orthorhombic CuGeO3 (Pmma): theory against experiment

Highest zone-center phonon (calculated without LO-TO splitting). Calculations give 837 cm⁻¹ with PBEsol+U and 853 cm⁻¹ with r2SCAN+rVV10. Measurements give 879 cm⁻¹ (Raman scattering), 880 cm⁻¹ (orthorhombic, powder, 300 K, FT-Raman spectroscopy) and 890.9 cm⁻¹ (orthorhombic, non-dimerized, single crystal, inelastic neutron scattering).

Band gap. Calculations give 1.69 eV with r2SCAN+D4, 1.72 eV with r2SCAN meta-GGA, 0.81 eV with revPBE+D3, 3.95 eV with HSE06 hybrid DFT, 0.00 eV with DFT-LDA, 5.33 eV with r2SCAN0, 3.35 eV with r2SCANh, 0.73 eV with GGA-PBEsol, 0.47 eV with TM, 4.14 eV with B3LYP, 4.92 eV with PBE0, 0.00 eV with optB88-vdW, 2.52 eV with r2SCAN+U and 0.93 eV with GGA-PBE. Experiment gives 3.5 eV (orthorhombic chain germanate, optical absorption).

Volume. Calculations give 13.07 Å³/atom with PBE0, 11.78 Å³/atom with HSE06+D3, 11.8 Å³/atom with r2SCAN+D4, 11.36 Å³/atom with DFT-LDA, 12.29 Å³/atom with GGA-PBEsol, 14.05 Å³/atom with GGA-PBE, 12.32 Å³/atom with PBE+D3, 12.11 Å³/atom with rev-vdW-DF2, 11.96 Å³/atom with r2SCAN0, 12.15 Å³/atom with r2SCAN meta-GGA, 13.16 Å³/atom with HSE06 hybrid DFT, 11.78 Å³/atom with r2SCAN+D3, 12.13 Å³/atom with revPBE+D3 and 11.69 Å³/atom with r2SCAN+D3(BJ). In the lab it is 11.98 Å³/atom (diffraction) and 11.95 Å³/atom (diffraction).

Density. Calculations give 5.03 g/cm³ with r2SCAN meta-GGA, 5.232 g/cm³ with r2SCAN+D3(BJ), 5.07 g/cm³ with r2SCAN+U, 4.96 g/cm³ with rev-vdW-DF2, 5.23 g/cm³ with r2SCAN+rVV10 and 5.26 g/cm³ with r2SCAN+U+rVV10. Experiment gives 5.11 g/cm³ and 5.1 g/cm³ (300 K).

Electronic dielectric constant. Calculations give 7.7 with DFT-LDA, 3.92 with r2SCAN+U+rVV10 with independent particles and r2SCAN+U+rVV10's gap, on the r2SCAN+U+rVV10 structure, 3.18 with PBE0, 3.58 with r2SCAN+rVV10 with independent particles and HSE06's gap, on the r2SCAN+rVV10 structure, 3.17 with HSE06 hybrid DFT, 3.49 with r2SCAN+rVV10 and HSE06, 3.15 with B3LYP, 3.45 with r2SCAN shifted to the HSE06 gap, 6.05 with GGA-PBEsol, 4.12 with PBEsol+U, 5.14 with GGA-PBE, 3.57 with r2SCAN+rVV10 shifted to the HSE06 gap, 3.43 with HSE06+D3 and 3.92 with r2SCAN+U+rVV10 with independent particles and r2SCAN+U+rVV10's gap. Experiment gives 3.5 (along x, axis labelled x in source).

Bulk modulus. Calculations give 66 GPa with r2SCAN+U+rVV10, 63.5 GPa with r2SCAN+rVV10, 49 GPa with r2SCAN meta-GGA and 52 GPa with r2SCAN+U. Experiment gives 40 GPa (energy-dispersive synchrotron X-ray diffraction).